First-principles data

Compound, Symmetry, System, Functional, Remark, Result, expt.
rhombohedral MgGeN2, "R-3m, #166", -, GGA-PBEsol, -, mean long-wavelength refractive index 2.495; birefringence (ne − no) -0.207, -
ZrMo2O8, C2/c, -1.6% uniaxial strain along [010], r²SCAN, -, lattice constant a 11.57 angstrom; b lattice parameter 7.793 angstrom; lattice parameter c 7.483 angstrom; crystal density 4.785 g/cm^3; mean nearest-neighbor separation 1.827 angstrom; shortest Mo–X distance (X in the first shell) 1.683 angstrom, "ZrMo2O8 (C2/c): a = 11.433, b = 7.935, c = 7.46 Å (single crystal, single-crystal diffraction, on the paper's own axes); unstrained ZrMo2O8 (monoclinic, C2/c): density = 4.771 g/cm³ (powder, X-ray density, X-ray diffraction)"
orthorhombic Hg2Mg2STe2Se, "Amm2, #38", -, r²SCAN, -, harmonic mean of the directional hole effective masses 0.238 m_e, -
tetragonal Ti2HfNbC4, "P4mm, #99", with the lattice vectors of Ti2TaNbC4, r2SCAN+SOC, -, computed energy gap 0.00 eV, -
cubic CaLiLuIn, "F-43m, #216", -, HSE12s+SOC, -, volume per atom 26.5 Å³/atom, -
MgAl2Se4, I-42m, -, r²SCAN, -, harmonic mean of the directional hole effective masses 1.047 m_e, -
trigonal SnGeSi4, "P3m1, #156", -1.6% [0001] uniaxial strain, r²SCAN, -, "near-Fermi-level density of states (DOS, window half-width ≈ 0.4 eV) 0.060 states/eV per atom; energy relative to the unstrained structure 2.934 meV per atom; uniaxial normal stress (compression negative) -2.605 GPa", -
half-Heusler TaIrGe, -, -, rSCAN, -, computed energy gap 1.16 eV, "band gap = 1.64 eV (cubic half-Heusler (LiAlSi-type), ceramic, 300 K, UV-vis diffuse reflectance)"
monoclinic Cr6Al2GaC3, "C2/m, #12", -, rev-vdW-DF2, doubtful: it includes the strain energy of another functional's geometry, ΔE_mix vs. R-3m Cr2AlC and R-3m Cr2GaC 1.035 meV per atom, -
monoclinic Ni2Ag5, "C2/m, #12", -, PET-OMat-S (machine-learned potential), -, lowest ω_opt(Γ) (< 0 if imaginary) 73.80 cm-1, -
cubic Fe3PdC, "Pm-3m, #221", -, HSE12, -, maximum local spin moment 3.345 Bohr magnetons, -
Sn5Si3, P-43m, -, r²SCAN, doubtful: the gap is so narrow that the bands may be crossed or inverted, computed smallest direct gap 0.127 eV, -
monoclinic LaYSc2Au4Ga4, "C2/m, #12", -, HSE, -, computed energy gap 0.00 eV, -
rhombohedral Al5PAsSb3, "R3m, #160", -, GGA-PBEsol, -, lowest ω_opt(Γ) (< 0 if imaginary) 39.42 cm-1, -
trigonal KLaSnF6, "P3, #143", -, HSE, -, lowest ω_opt(Γ) (< 0 if imaginary) 36.46 cm-1, -
monoclinic Sr2ZnNBi, "P21/m, #11", -, PET-OMAD-S+D3(BJ) (machine-learned potential), -, Voigt–Reuss–Hill shear modulus 28.45 GPa; Hill Young's modulus EH 71.66 GPa; isotropic Poisson ratio (VRH) 0.260; longitudinal sound speed in the polycrystalline material 3.690 km s⁻¹; transverse sound velocity vt of the polycrystalline aggregate 2.103 km s⁻¹; ΘD (elastic) 241.5 K, -
orthorhombic AgGe, "Cmcm, #63", -, r²SCAN, -, volume per atom 18.2 Å³/atom, -
tetragonal AuSn2In, "I4/mmm, #139", with the lattice vectors of AuAg2In, HSE, -, computed energy gap 0.00 eV, -
β-Sn, "I41/amd, #141", -3.6% [100] uniaxial strain, TM, -, volume per atom 26.1 Å³/atom, "unstrained Sn (I41/amd): volume = 27.06 Å³/atom (298 K, diffraction)"
MgSiO3 post-perovskite, "Cmcm, #63", -, r2SCAN+D3(BJ), without LO-TO splitting, top zone-centre optical mode 841 cm-1, "MgSiO3 (R-3): highest zone-centre phonon = 802 cm⁻¹ (powder, 293 K, Raman spectroscopy)"
hexagonal ReTe2, "P63/mmc, #194", -, optB88-vdW, -, stiffness matrix element C33 40.43 GPa; stiffness matrix element C44 10.57 GPa; isotropic Poisson ratio (VRH) 0.356, -
orthorhombic Nb3W2, "Fmmm, #69", -, r²SCAN, -, "near-Fermi-level density of states (DOS, window half-width ≈ 0.4 eV) 0.868 states/eV per atom; highest Gamma-point phonon wavenumber of the calculated cell 247.7 cm-1", -
tetragonal Ba2Zn2BiSbF2, "P4mm, #99", -, r2SCAN+SOC, doubtful: so small a gap may close between the k-points, computed energy gap 0.04 eV, -
SrMg2InAl, I4mm, -, PET-OMAD-S (machine-learned potential), -, incompressibility 38 GPa, -